{"formula": "Si₇C", "sg": "Amm2, orthorhombic", "case": "-3% (010) biaxial strain", "xc": "MACE-MPA-0 (machine-learned potential)", "cell volume per atom [Å³ per atom]": 17.0}
{"formula": "ordered Ba₀.₅Sr₀.₅MgZn₂Ge₂", "sg": "C2/m, monoclinic", "xc": "r2SCAN", "cell volume per atom [Å³ per atom]": 21.4}
{"formula": "CuPt₈", "sg": "I4/mmm, tetragonal", "xc": "EAM (force field)", "cell volume per atom [Å³ per atom]": 14.5}
{"formula": "Hg3ZnS4", "sg": "R3m", "xc": "r2SCAN", "cell volume per atom [Å³ per atom]": 24.3}
{"formula": "W2GeC", "sg": "P63/mmc", "xc": "vdW-DF2", "cell volume per atom [Å³ per atom]": 14.5}
{"formula": "Cu2GeS3", "sg": "Imm2", "case": "-1.2% uniaxial strain along [001]", "xc": "r2SCAN", "cell volume per atom [Å³ per atom]": 18.3}
{"formula": "HfCo₂Si₂", "sg": "I4/mmm, tetragonal", "case": "at 6 GPa", "xc": "LDA", "cell volume per atom [Å³ per atom]": 12.3}
{"formula": "Ga₄In₂AuAgLa₂", "sg": "C2, monoclinic", "xc": "r2SCAN", "cell volume per atom [Å³ per atom]": 22.2}
{"formula": "ordered In₀.₂Al₀.₈P", "sg": "R3m, rhombohedral", "case": "+1% (0001) biaxial strain", "xc": "PBEsol", "cell volume per atom [Å³ per atom]": 21.7}
{"formula": "Ni₂YSiP", "sg": "I4mm, tetragonal", "xc": "HSE06", "cell volume per atom [Å³ per atom]": 14.2}
{"formula": "ordered Rb₀.₅K₀.₅NaS", "sg": "P4mm, tetragonal", "xc": "MS0", "cell volume per atom [Å³ per atom]": 26.7}
{"formula": "Hf2VPt", "sg": "P4/mmm", "xc": "HSE06", "cell volume per atom [Å³ per atom]": 17.8}
{"formula": "ZrTl₂Br₆", "sg": "C2/m, monoclinic", "xc": "HSE06", "cell volume per atom [Å³ per atom]": 35.5}
{"formula": "Bi2S3", "sg": "R-3c", "xc": "PET-OMat-S+D3(BJ) (machine-learned potential)", "cell volume per atom [Å³ per atom]": 27.1, "measured": "Bi2S3 (Pnma): volume 25.36 Å³/atom (diffraction)"}
{"formula": "ScHOSe", "sg": "P2₁/m, monoclinic", "xc": "MACE-MPA-0 (machine-learned potential)", "cell volume per atom [Å³ per atom]": 14.5}
{"formula": "MgMn3Se3Te", "sg": "P3m1", "xc": "MACE-MPA-0 (machine-learned potential)", "remark": "not the ground state", "cell volume per atom [Å³ per atom]": 28.1}
{"formula": "SnZrHfC", "sg": "P6̄m2, hexagonal", "xc": "PET-OMAD-S (machine-learned potential)", "cell volume per atom [Å³ per atom]": 17.3}
{"formula": "AlIn₃NAs₃", "sg": "Cm, monoclinic", "xc": "r2SCAN", "cell volume per atom [Å³ per atom]": 23.3}
{"formula": "Sc₄CS₃", "sg": "I4/mmm, tetragonal", "xc": "N12", "cell volume per atom [Å³ per atom]": 15.8}
{"formula": "magnesium silicon nitride", "sg": "Cm, monoclinic", "xc": "SevenNet-l3i5+D3(BJ) (machine-learned potential)", "cell volume per atom [Å³ per atom]": 10.6}
{"formula": "AlWSe₂S₂", "sg": "Cmmm, orthorhombic", "xc": "HSE06", "cell volume per atom [Å³ per atom]": 20.5}
{"formula": "Pt₂PdCs₂Se₄", "sg": "Fmmm, orthorhombic", "xc": "MACE-MPA-0 (machine-learned potential)", "cell volume per atom [Å³ per atom]": 30.9}
{"formula": "AuPtRhTi", "sg": "Pmmm, orthorhombic", "xc": "r2SCAN+SOC", "cell volume per atom [Å³ per atom]": 15.1}
{"formula": "Zn₂CdMg₃O₆", "sg": "P3m1, trigonal", "xc": "r2SCAN", "cell volume per atom [Å³ per atom]": 12.5}
{"formula": "PtAg3", "sg": "P4/mmm", "xc": "HISS", "cell volume per atom [Å³ per atom]": 16.8}
{"formula": "BiCaBaPO₆", "sg": "R3, rhombohedral", "xc": "HSE06", "cell volume per atom [Å³ per atom]": 12.9}
{"formula": "Sb₂Se₂Te", "sg": "R3̄m, rhombohedral", "case": "at 3 GPa", "xc": "r2SCAN+D4", "cell volume per atom [Å³ per atom]": 27.0, "measured": "Sb2Se2Te (R3m) at ambient pressure: volume 28.79 Å³/atom (diffraction)"}
{"formula": "ZrSc₂ZnN₄", "sg": "I4̄, tetragonal", "xc": "r2SCAN0+SOC", "cell volume per atom [Å³ per atom]": 14.0}
{"formula": "SrFe2P2", "sg": "I4/mmm", "xc": "PBEsol", "cell volume per atom [Å³ per atom]": 15.8}
{"formula": "GaAu₂Ti", "sg": "Fm3̄m, cubic", "xc": "PET-OMAD-S (machine-learned potential)", "cell volume per atom [Å³ per atom]": 16.2}
{"formula": "aluminium nitride", "sg": "R3m, rhombohedral", "case": "at 2.5 GPa", "xc": "MEAM (force field)", "cell volume per atom [Å³ per atom]": 10.3, "measured": "AlN (P63mc) at ambient pressure: volume 10.43 Å³/atom (diffraction)"}
{"formula": "ScIrGa2", "sg": "Cmcm", "case": "at 6 GPa", "xc": "PET-OMat-S (machine-learned potential)", "cell volume per atom [Å³ per atom]": 16.3}